Computed values

RuTa2 (001) surface in I4/mmm, 19.3 Å film; HISS+SOC (remark: doubtful: it includes the strain energy of another functional's geometry); surface energy: 4.44 J/m²
Sc5HfN4 in C2/m, (100) surface, 13.4 Å film; PBEsol; surface energy: 1.24 J/m²
BaTiV2O8 in P-3m1, (10-10) surface, 14.3 Å film; vdW-DF3-opt1 (remark: doubtful: it includes the strain energy of another functional's geometry); surface energy: 1.29 J/m²
Sb2SeTe2 in P2/m, two-dimensional structure, 3 layers; HSE06+D3; cleavage energy: 0.26 J/m²
Sn3Mn2O8 (100) surface in C2/m, 10.0 Å film; HSE06; theoretical band gap: 2.41 eV
FeCo2Pt in P4mm, (110) surface, 3.7 Å film; PBEsol+SOC; density of states within about 0.2 eV of the Fermi level: 1.162 states/eV per atom; largest spin moment on one atom: 2.913 μB; largest orbital moment on one atom, in size: 0.101 μB
YbBr2 in Pbcn; r2SCAN; formation energy: -2.30 eV per atom
Ni7MnMg4 in C222_1, middle pair; r2SCAN (remark: doubtful); spin polarisation near the Fermi level: -7.79 %; net spin moment of the cell: 9.179 μB
Mo4Rh5Zn in P4/mmm; PBEsol; formation energy: -0.25 eV per atom
Co2Ni2Cu in P-3m1, (10-10) surface, 4.3 Å film; HSE06; density of states within about 0.2 eV of the Fermi level: 0.229 states/eV per atom; spin polarisation near the Fermi level: 26.98 %; largest spin moment on one atom: 2.101 μB
Al2Ga2P3As in Cmm2, neutral Al on the As site, 32-atom cell; DSH; net spin moment of the cell: 2 μB; largest spin moment on one atom: 0.296 μB
Al3Mn (100) surface in P4_2/mnm, 6.2 Å film; r2SCAN; magnetic moment: 0.71 μB per atom
ZrTi2Te6 in P-31m; LDA; volume: 25.4 Å³ per atom
GaIn7P7As in Pm, neutral In-site vacancy (site 4 of 7), 32-atom cell; HSE06; theoretical widest gap near the Fermi level: 0.878 eV; theoretical gap between filled and empty levels: 0.000 eV
In5Ba3 in P6_3/mmc, neutral In-site vacancy (10-fold site), 32-atom cell, Ba-rich; r2SCAN+SOC; formation energy: 0.66 eV
HfO2 in Pmn21, (100) surface, 5.1 Å film; HSE06; electron affinity: 1.94 eV; vs experimental value: HfO2 (phase not stated): electron affinity = 2.7 eV
Au4Y2Mg3 (0001) surface in P-3m1, 9.5 Å film; HSE06; density of states within about 0.2 eV of the Fermi level: 0.467 states/eV per atom
Pd5Pt2Fe2 (010) surface in C2/m, 5.7 Å film; PBEsol; work function: 5.01 eV
Ga2InAs2Sb (100) surface in Imm2, 6.3 Å film; HSE03; theoretical band gap: 0.62 eV
InP (001) surface in P4_2/mnm, 6.2 Å film; r2SCAN+D3(BJ); electron affinity: 4.52 eV; vs experimental value: InP (zincblende, F-43m): electron affinity = 4.38 eV
Pb4O2SBr2 in C2/m, two-dimensional structure, 1 layer; HSE12+SOC; theoretical smallest direct gap: 2.674 eV; hole mass (harmonic mean over directions): 0.532 m_e
SnGe4S3Te2 (11-20) surface in R3m, 4.0 Å film; r2SCAN (remark: doubtful: it includes the strain energy of another functional's geometry); surface energy: 0.10 J/m²
Bi2SeO6 (110) surface in Ccce, 10.7 Å film; HSE06; ionization energy: 7.43 eV
W2S3Se in Imm2, neutral H interstitial, 24-atom cell; HSE06+D3(BJ); theoretical widest gap near the Fermi level: 0.962 eV; theoretical gap between filled and empty levels: 0.000 eV
wolframite-type MoZnO4, Mg substituting for Zn, 1 in 8; r2SCAN+SOC; theoretical widest gap near the Fermi level: 2.573 eV; theoretical gap between filled and empty levels: 2.573 eV; vs experimental value: undoped MoZnO4 (wolframite, P2/c): band gap = 3.22 eV
Ag3Mg4Ge (11-20) surface in R-3m, 9.3 Å film; SevenNet-l3i5 (machine-learned potential); surface energy: 0.57 J/m²
Ni6VNb in P-6m2; mBEEF; theoretical band gap: 0.00 eV
LuBiO4 in P2/c, (010) surface, 10.8 Å film; PBEsol (remark: doubtful: the cells may differ in a second way, such as a distortion that only some of them made, so their differences needn't come from the stated change); electron affinity: 6.28 eV
Ti5Al in Cmmm; r2SCAN; elastic Debye temperature: 460.1 K
Ag4CuZn5 in P4/mmm, (110) surface, 8.4 Å film; HISS; work function: 4.46 eV
Ga4Zn3PtSr2 in C222, Au substituting for Zn (5-fold site), 1 in 9; BEEF-vdW (remark: doubtful: it includes the strain energy of another functional's geometry); substitution energy: -0.58 eV
PbSnSe2, sheet; HSE06; theoretical widest gap near the Fermi level: 1.265 eV; theoretical gap between filled and empty levels: 1.265 eV